Task: estimate the HSE06+D3(BJ) result for Ti2GeAsTe2 (P-4m2) (on the lattice of Ti2SiAsTe2).
Answer: DOS within ~0.2 eV of EF 0.279 states/eV per atom

Q: What does TM give for AcAgOS (#129)?
A: The electron effective mass m* is 0.26 m0.

Task: estimate the PBEsol result for CsNdS₂ (#194) (-1.5% equibiaxial strain in (0001)).
Answer: average volume per atom 29.0 A^3/atom

Task: estimate the LDA result for CdClI (#156) (remark: without LO-TO splitting).
Answer: highest-frequency Γ mode without LO–TO splitting 200 cm^-1

Task: estimate the r2SCAN result for LuScB₂O₆ (#148) (+1% [0001] uniaxial strain, lateral dimensions fixed).
Answer: ΔE vs. the undeformed cell 0.646 meV/atom and longitudinal stress in uniaxial tension (+) or compression (−) 1.937 GPa

Task: estimate the HSE06 result for Zr3Mo (Cmmm) (on the lattice of Ta3Mo).
Answer: DOS within ~0.2 eV of EF 0.765 states/eV per atom

Task: estimate the PBEsol result for Li₉NTe₃ (#221).
Answer: mass density 3.479 g cm⁻³, ⟨dNN⟩ 2.353 Å, cell parameter a 6.030 Å and avg. NN distance at the Te site (10 neighbors) 2.850 Å

Q: What does PBEsol give for Zn₃Mg (#194) (in the Zn₃Al lattice)?
A: The ab-plane electron-phonon resistivity at 300 K is 8.692 μΩ cm, the ρc (phonon-limited, 300 K) is 7.471 μΩ cm, the λep is 0.467 and the mean free path le of conduction electrons at 300 K is 11.56 nm.

Q: What does r2SCAN+SOC give for CaLaPd₂As₂ (#164)?
A: The average volume per atom is 21.9 A^3/atom.

Experiment gives InBi (P4/nmm) a volume of 29.88 Å³/atom (diffraction).
Task: estimate the PBEsol result for InBi (#129).
Answer: average volume per atom 29.2 A^3/atom

Task: estimate the GAM result for AuBiTe₂ (#166).
Answer: average volume per atom 32.2 A^3/atom

Task: estimate the r2SCAN result for Pb₂SiGeC₂ (#156).
Answer: mass density 7.741 g cm⁻³, ⟨dNN⟩ 2.122 Å, cell parameter a 3.297 Å, lattice parameter c 12.29 Å, average distance from Ge to its 4 nearest neighbors 2.916 Å and average distance from C to its 4 nearest neighbors 2.114 Å